DFT results

Task: estimate the hybrid DFT (HSE06) result for coesite (silicon dioxide) in C2/c, No. 15 ((010) plane strained biaxially by -1%).
Answer: calculated smallest direct gap 7.948 eV
In the lab, unstrained SiO2 (P42/mnm) shows an optical gap of 8.75 eV (single crystal, 290 K, optical absorption threshold).

Task: estimate the hybrid DFT (HSE06) result for Rb2Cu2HfS4 in C222.
Answer: calculated band-gap energy 3.31 eV

Q: What does DD-r2SCANH give for HgF2 in Pnma (+3% uniaxial strain along [100], other dimensions held)?
A: The calculated band-gap energy is 4.15 eV.

Q: What does DFT (PBEsol) give for RbHO in Cmc2_1, No. 36?
A: The min. optical phonon freq. at Γ (imag. as negative) is 66.76 cm^-1, the relative permittivity εr (electronic contribution, averaged over directions) is 2.717 and the orientationally averaged refractive index in the long-wavelength limit is 1.648.

Task: estimate the DFT (r2SCAN) result for Cs3F2Br in P-3m1, No. 164 ((10-10) plane strained biaxially by -3%).
Answer: average volume per atom 32.1 Å3/atom

Task: estimate the RPA@r2SCAN result for NbNi2 in P6/mmm, No. 191.
Answer: formation enthalpy -0.09 eV atom⁻¹

Task: estimate the hybrid DFT (HSE06) result for TaCo2Al3 in P4/mmm.
Answer: average DOS within approximately ±0.4 eV of the Fermi level 0.292 states/eV per atom and highest Γ-point phonon frequency of the simulation cell 421.8 cm^-1

Task: estimate the HSE06+BSE result for Ca3NbVO8 in Cm.
Answer: electron–hole binding energy of the lowest direct excitonic state 2.039 eV, first bright exciton energy EX 3.789 eV and n_BSE(589 nm) 1.990